Simulation summary

| crystal | space group | case | method | remark | result | experiment |
|---|---|---|---|---|---|---|
| AuLiPd6Pt4 | #139 | - | r2SCAN | - | volume per atom 15.0 Å3/atom | - |
| Bi2Sn2Te5 | #8 | - | PET-OMat-S (machine-learned potential) | - | Hill shear modulus 14.38 GPa; modulus of elasticity (Hill average) 36.27 GPa; ν_H 0.262; polycrystalline longitudinal elastic wave velocity v_l 2.608 km/s; speed of sound (shear waves, polycrystal) 1.482 km/s; Debye temperature derived from elastic moduli 147.9 K | - |
| CuLaS2 | #156 | +2.25% shear strain between [0001] and [1-100] | r2SCAN | - | theoretical smallest valence-to-conduction band gap at the same k-point 2.174 eV | - |
| tetragonal ZrOS | #129 | - | GLLB-SC | - | theoretical energy gap 1.84 eV | - |
| Si3C | R3m | at 2.5 GPa | r2SCAN+rVV10 | - | DOS within ~0.2 eV of E_F 0.165 states/eV per atom; average Fermi velocity 6.852 10⁵ m/s | - |
| TaTe4 | #124 | +1.6% uniaxial strain along [001] | vdW-DF3-opt1 | without LO-TO splitting | top zone-centre optical mode 177 cm^-1 | - |
| In4HgP4Se | #160 | - | HISS | - | conduction-band effective mass 0.09 mₑ | - |
| Ba4PBiO | #107 | +2.25% shear strain between [100] and [001] | rMGGAC | - | theoretical smallest valence-to-conduction band gap at the same k-point 1.094 eV | - |
| InZnF6 | #148 | - | PBEsol | - | formation energy -2.03 eV/atom | - |
| ScTi | P-6m2 | 3 + 3 superlattice | SevenNet-l3i5 (machine-learned potential) | - | formation energy 0.03 eV/atom | - |
| Sn2Al2Se3S | #42 | -3% uniaxial strain along [010] | PBEsol | - | volume per atom 24.5 Å3/atom | - |
| NbTaHf2Ge2 | #115 | - | PBEsol | without LO-TO splitting | top zone-centre optical mode 277 cm^-1 | - |
| Cu2In2SeSTe2 | C2 | - | HSE06 | - | theoretical energy gap 0.90 eV | - |
| B2 IrTi | - | - | MACE-MPA-0 (machine-learned potential) | - | volume per atom 14.9 Å3/atom | IrTi (P4/mmm): volume = 14.74 Å³/atom (diffraction) |
| CsRbHOCl | P1 | +1.5% biaxial strain in the (001) plane | GAM | - | theoretical smallest valence-to-conduction band gap at the same k-point 2.870 eV | - |
| KGaSiS4 | I-4 | - | vdW-DF2 | - | Debye temperature derived from elastic moduli 277.9 K | - |
| InSc3 | #194 | on the lattice of Ti3In | PBEsol | - | lowest zone-center optical phonon frequency (negative if imaginary) 90.53 cm^-1 | - |
| GaAlN2 | R3m | +2% biaxial strain in the (0001) plane | B3LYP | - | theoretical smallest valence-to-conduction band gap at the same k-point 4.254 eV | - |
| SnCoF6 | #148 | - | r2SCAN | - | volume per atom 13.3 Å3/atom | volume = 13.65 Å³/atom (diffraction) |
| AgCuCdSiSe4 | I-4 | - | PBEsol | - | bulk modulus K 64 GPa | - |
| ZnLa3N3 | #123 | - | vdW-DF | - | DOS within ~0.2 eV of E_F 0.408 states/eV per atom | - |
| NiRu5 | #187 | at 5 GPa | r2SCAN-L | - | volume per atom 13.1 Å3/atom | - |
| CdIn2PbCl6 | R3 | - | DD-r2SCANH | - | theoretical smallest valence-to-conduction band gap at the same k-point 4.707 eV | - |
| CaSrBa2O4 | #10 | - | PBEsol | - | ε_s 52.4 | - |
| B2 CoAl | Pm-3m | +3% biaxial strain in the (111) plane | HSE06 | - | DOS within ~0.2 eV of E_F 0.214 states/eV per atom; average Fermi velocity 3.442 10⁵ m/s; strain energy per atom 28.11 meV atom⁻¹; avg. in-plane stress (+ = tension) 12.79 GPa | - |
| MgZnSe2 | P-4m2 | +0.75% biaxial strain in the (001) plane | PET-OMat-S (machine-learned potential) | - | strain energy per atom 0.526 meV atom⁻¹; avg. in-plane stress (+ = tension) 0.442 GPa | - |
| fluorite-type BaBr2 | - | - | LDA | without LO-TO splitting | top zone-centre optical mode 111 cm^-1 | - |
| wurtzite ZnO | #186 | +4.5% shear strain between [0001] and [1-100] | r2SCAN | - | mean nearest-neighbour distance 1.975 Å; shortest Zn–neighbor distance in the first coordination shell 1.974 Å; longest Zn–X distance (X = first-shell neighbor) 1.982 Å | - |
| Co3V2 | #139 | at 8 GPa | AM05 | - | DOS within ~0.2 eV of E_F 0.998 states/eV per atom; spin polarisation near the Fermi level -19.33 %; maximum atom-resolved spin moment 1.018 μ_B | - |
| Al4NP2As | #115 | - | PET-MAD-S 1.6 (machine-learned potential) | - | bulk modulus K 94 GPa | - |
| InS | #58 | -3% biaxial strain in the (010) plane | r2SCAN | without LO-TO splitting | top zone-centre optical mode 335 cm^-1 | unstrained InS (Pnnm): highest zone-centre phonon = 317.6 cm⁻¹ (single crystal, 300 K, Raman scattering) |
| PdLaAs | #216 | - | PBEsol | - | formation energy -1.07 eV/atom | - |